Calculated properties

formula	space group	system	experiment	theory	remark	result
hexagonal perovskite Ba5Ta4O15	-	-	band gap 3.98 eV (powder, UV-vis diffuse reflectance)	DD-RSH-CAM with spin-orbit coupling	-	theoretical band gap 5.50 eV
4H-SnSe2	P63mc	-	-	G0W0 from r2SCAN (with r2SCAN's spin-orbit coupling added)	-	theoretical least direct gap by G0W0 with spin-orbit coupling 1.20 eV; theoretical excess of the least direct gap over the band gap by G0W0 with spin-orbit coupling 0.33 eV
Ag3SbS3	P21/c	-	Ag3SbS3 (pyrargite, R3c): optical gap 1.93 eV (single crystal, 300 K, absorption edge)	HSE06 hybrid DFT	-	theoretical least direct gap 2.21 eV; theoretical band gap with spin-orbit coupling 2.13 eV
BaPd3Au2	Cmmm	(130) face	-	r2SCAN meta-GGA	-	surface energy 1.16 J/m2
Y2NiAlGe5	Amm2	-	-	r2SCAN meta-GGA	-	net moment 0.00 μB/atom
La2Zn12Al5	R-3m	-	-	r2SCAN meta-GGA	-	density 6.22 g/cm³; energy above competing phases 38 meV/atom; cohesive energy 2.55 eV/atom; states at Fermi level 0.32 per eV per atom
tetragonal barium titanate	P4mm	(210) face, against: Si	BaTiO3 (P4mm): electron affinity 3.82 eV	r2SCAN+rVV10	-	semilocal ionisation energy 5.29 eV; semilocal electron affinity 3.06 eV
Sr3PbV12O32	C2/m	-	-	r2SCAN+U	-	bulk modulus 61 GPa
NiAs-type scandium monotelluride	-	-	-	r2SCAN meta-GGA	-	volume 25.7 Å³/atom
InAlBi2	I-42d	-	-	RPBE	relaxed again to a volume 9% larger than its try's	adsorption energy of H by RPBE 0.48 eV; adsorption energy of OH by RPBE -0.47 eV; adsorption energy of H less that of OH by RPBE 0.95 eV
YZn8Ti7F48	R-3	-	-	r2SCAN meta-GGA	-	density 3.67 g/cm³; energy above competing phases 25 meV/atom; cohesive energy 4.67 eV/atom; states at Fermi level 0.24 per eV per atom
ScIrCu	Imma	(011) face	-	r2SCAN meta-GGA	-	surface energy 1.98 J/m2
Cd3Se2S	Cc	ion: Cu, by: interstitial, directions: 1	-	a learned potential (on structures that it relaxed and DFT didn't)	-	migration barrier for interstitial Cu along the easiest path, by a learned potential 0.53 eV
B3 aluminum phosphide	-	(110) face	-	HSE06, as a correction to r2SCAN+rVV10	-	ionisation energy by HSE06 6.19 eV; electron affinity by HSE06 3.96 eV
Ti8Sn	Cmcm	-	-	r2SCAN+rVV10	-	shear modulus 44 GPa; Young's modulus 117 GPa
CaSi2B2O8	P-1	-	-	r2SCAN meta-GGA	-	electronic permittivity 3.19; lowest optical vibration at Γ 97 cm⁻¹; highest vibration at Γ, with the longitudinal shift 1273 cm⁻¹